Simulation summary

With SCAN, we obtain for SiGe [P$\bar{4}$m2, No. 115] a volume per atom of 21.2 Å^3/atom.

Calculations on TiNi$_{2}$Pt [P4/mmm, No. 123] with DFT-PBEsol yield a volume per atom of 12.5 Å^3/atom.

Calculations on InAl$_{7}$N$_{2}$P$_{6}$ [Pmm2, No. 25] (+2.4% [010] uniaxial strain) with r2SCAN-L yield a volume per atom of 18.2 Å^3/atom.

With PET-OMat-S (machine-learned potential), we obtain for W$_{2}$Mo$_{2}$Ni [P1, No. 1] a volume per atom of 15.1 Å^3/atom.

Calculations on Fe$_{3}$CoN$_{4}$ [P$\bar{4}$3m, No. 215] (biaxially strained by +0.5% in the (001) plane) with DFT-r2SCAN yield a volume per atom of 9.4 Å^3/atom.

Calculations on Ti$_{2}$TaAl$_{3}$ [Cmmm, No. 65] (-1.2% [100] uniaxial strain) with DFT-PBEsol yield a volume per atom of 15.9 Å^3/atom.

With DFT-r2SCAN, we obtain for CBTS [I222, No. 23] a volume per atom of 24.3 Å^3/atom.

Calculations on IrAlO$_{4}$ [I4$_{1}$md, No. 109] with vdW-DF-cx yield a volume per atom of 9.8 Å^3/atom.

Calculations on BaCu$_{2}$TiS$_{4}$ [I222, No. 23] (at 3 gigapascals) with N12 yield a volume per atom of 20.7 Å^3/atom.

Calculations on GaAl3N3Sb [Cm] with DFT-PBEsol yield a volume per atom of 15.6 Å^3/atom.

With DFT-PBEsol, we obtain for SrVCoP$_{2}$ [I$\bar{4}$m2, No. 119] a volume per atom of 17.0 Å^3/atom.

With PET-OMat-S (machine-learned potential), we obtain for Cu3As [Pm-3m] a volume per atom of 23.6 Å^3/atom. As measured, Cu3As (P-3c1) has a volume of 13.48 Å³/atom (diffraction).

Calculations on C12H12O4 [C2/m] with r2SCAN+D4 yield a volume per atom of 8.6 Å^3/atom. As measured, it has a volume of 9.20 Å³/atom (293 K, diffraction).

With DFT-r2SCAN, we obtain for vacancy-ordered double perovskite rubidium hexachloroplatinate (biaxially strained by +1% in the (001) plane) a volume per atom of 28.0 Å^3/atom. When unstrained Rb2PtCl6 (Fm-3m) is measured, the volume is 26.81 Å³/atom (diffraction).

Calculations on CsInSe [P4/nmm, No. 129] with DFT-r2SCAN yield a volume per atom of 38.4 Å^3/atom.

With DFT-PBEsol, we obtain for HfTaZr [Imma, No. 74] a volume per atom of 20.7 Å^3/atom.